DFT results

According to GGA-PBE, Al2NP (space group R3m, rhombohedral) (uniaxially strained by -1.5% along [0001]) (remark: without LO-TO splitting) has a top optical phonon of 648 cm⁻¹.

According to MACE-MPA-0 (machine-learned potential), ScPO4 (space group I-4, tetragonal) (remark: without LO-TO splitting) has a top optical phonon of 1044 cm⁻¹.

According to GGA-PBEsol, SnSi2Ge3 (space group I-4m2) (+2% biaxial strain in the (001) plane) (remark: without LO-TO splitting) has a top optical phonon of 369 cm⁻¹.

At the GGA-PBE level, AlB2 (space group P6/mmm) (remark: without LO-TO splitting) shows a top optical phonon of 977 cm⁻¹. In experiments on it, the highest zone-centre phonon is 980 cm⁻¹ (hexagonal AlB2-type, Raman scattering).

At the PBE+D3(BJ) level, In2SbAs (space group P3m1) (remark: without LO-TO splitting) shows a top optical phonon of 203 cm⁻¹.

At the SevenNet-l3i5 (machine-learned potential) level, NiAg (space group R-3m, rhombohedral) (uniaxially strained by +0.5% along [0001]) (remark: without LO-TO splitting) shows a top optical phonon of 225 cm⁻¹.

According to GGA-PBE, InAl3As4 (space group P-43m, cubic) (under uniaxial strain of +2.25% in the [001] direction, other dimensions fixed) (remark: without LO-TO splitting) has a top optical phonon of 346 cm⁻¹.

At the GGA-PBE level, BaSrOTe (space group P4/mmm) (remark: without LO-TO splitting) shows a top optical phonon of 183 cm⁻¹.

At the PET-MAD-S 1.6 (machine-learned potential) level, InAlPBi (space group R3m) (remark: without LO-TO splitting) shows a top optical phonon of 328 cm⁻¹.

According to GGA-PBE, In2GaNAs2 (space group Imm2, orthorhombic) (remark: without LO-TO splitting) has a top optical phonon of 473 cm⁻¹.

At the GGA-PBEsol level, rock-salt InAs ((111) plane strained biaxially by +0.8%) (remark: without LO-TO splitting) shows a top optical phonon of 120 cm⁻¹. Experimentally, unstrained InAs (F-43m) has a highest zone-centre phonon of 214.8 cm⁻¹.

According to PET-MAD-S 1.6 (machine-learned potential), In4Au3P7 (space group R3m, rhombohedral) (remark: without LO-TO splitting) has a top optical phonon of 329 cm⁻¹.